DFT results

According to DFT-r2SCAN, the (02-21) surface of Mg2IrCu3 in R-3m, no. 166 has a surface formation energy of 1.58 J/m².

According to r²SCAN+U, Ni5(SeO3)4Br2 in P-1, no. 2 has a calculated minimum direct band gap of 3.33 eV and a calculated band gap including spin-orbit coupling of 3.24 eV.

At the r²SCAN+rVV10 level, the (101) surface of InSn3Bi in P21/m (remark: perhaps lowered by a distortion) shows a surface formation energy of 0.50 J/m².

According to G0W0 from r²SCAN (with r²SCAN's spin-orbit coupling added), ordered K1.5Na0.5Se in P21/m, no. 11 has a calculated smallest direct gap from G0W0 with spin-orbit coupling of 3.96 eV and a calculated ΔE_g (direct minus fundamental, SOC-corrected G0W0) of 0.00 eV.

At the DFT-r2SCAN level, the (010) surface of TaPt2 in Cmcm, no. 63 shows a surface formation energy of 1.94 J/m².

At the r²SCAN+rVV10 level, KAg2SbS4 in P3221 shows a volume per atom of 25.6 Å³/atom. As measured, KAg2SbS4 (I-42m) has a volume of 25.01 Å³/atom (diffraction).

According to DFT-r2SCAN, a neutral oxygen vacancy defect in baddeleyite-type TaON (μ_O at the O-rich limit) has a defect formation enthalpy ΔH_f of 5.87 eV.

At the r²SCAN+D4 level, TiTaSe in P4/nmm shows a ΔE_f of -0.86 eV per atom.

At the an optimally tuned hybrid (PBE-based, with a spin-orbit correction) level, AgBiF4 in I41/amd, no. 141 shows a calculated optimally tuned hybrid-functional separation between the lowest direct gap and the fundamental gap of 0.07 eV.

At the DFT-r2SCAN level, BaTi4O9 in Pmmn, no. 59 shows a mass per unit volume of 4.50 g/cm3, an energy above the convex hull of competing phases of 9 meV atom⁻¹ and an energy of cohesion of 6.68 eV per atom. In the lab, it shows a density of 4.55 g/cm³ (orthorhombic).

At the r²SCAN+rVV10 level, Li2Cu3Ge in R-3m shows a Wulff shape elongation of 1, a flatness of the crystal's equilibrium form of 1.03, a ⟨γ⟩_Wulff of 1.239 J/m², a formation energy of a 5 nm nanoparticle of -0.022 eV per atom and a sphericity of the equilibrium crystal shape of 0.97.

According to DFT-HSE06, wolframite-type InVO4 in P2/c has a calculated E_g of 3.04 eV.

According to DFT-r2SCAN, HfFe in Pm-3m has a shear elastic modulus of 85 GPa and a Young's modulus (Y) of 216 GPa.

According to r²SCAN+rVV10, Sn in F-43m (no spin) has a volume per atom of 34.5 Å³/atom. As measured, Sn (I41/amd) has a volume of 27.05 Å³/atom (diffraction).

At the DFT-r2SCAN level, the (010) surface of ZrNb2C3 in Immm shows a r2SCAN molecular adsorption energy of H2 of -0.16 eV.

According to r²SCAN+rVV10, Ba6SnO2 in C2/m has a ΔE_f of -1.45 eV per atom.

At the r²SCAN+U level, spinel CoFe2O4 shows a formation energy E_f of the most favorable swap defect between two different elements of 0.20 eV.

At the DFT-r2SCAN level, the (010) surface of Ti3O5 in C2/m, no. 12 shows a vacuum work function of 3.32 eV.

According to r²SCAN+D4, TiBiH in P4/nmm has a mass per unit volume of 8.42 g/cm3, an energy above the convex hull of competing phases of 1 meV atom⁻¹ and a Fermi-level density of states of 0.46 per eV per atom.

According to r²SCAN+rVV10, Dy2NiSi2 in C2/m, no. 12 has a volume per atom of 18.5 Å³/atom.

At the r²SCAN+rVV10 level, LaCuGe2 in Cmcm, no. 63 shows a mass per unit volume of 7.27 g/cm3, an energy above the convex hull of competing phases of -19 meV atom⁻¹, an energy of cohesion of 4.82 eV per atom and a Fermi-level density of states of 0.27 per eV per atom.

At the DFT-r2SCAN level, a neutral calcium vacancy defect in Ca2Pd2Al in C2/c, no. 15 shows a vacancy-induced change in total magnetic moment of 0.00 Bohr magnetons.

According to r²SCAN, of the electrons alone, at long wavelengths, La2Mo2O9 in P1, no. 1 has a refractive index n of 2.090 and a n_max − n_min of 0.110.

At the DFT-r2SCAN level, Mg6Ni16Si7 in Fm-3m shows a volume per atom of 12.1 Å³/atom.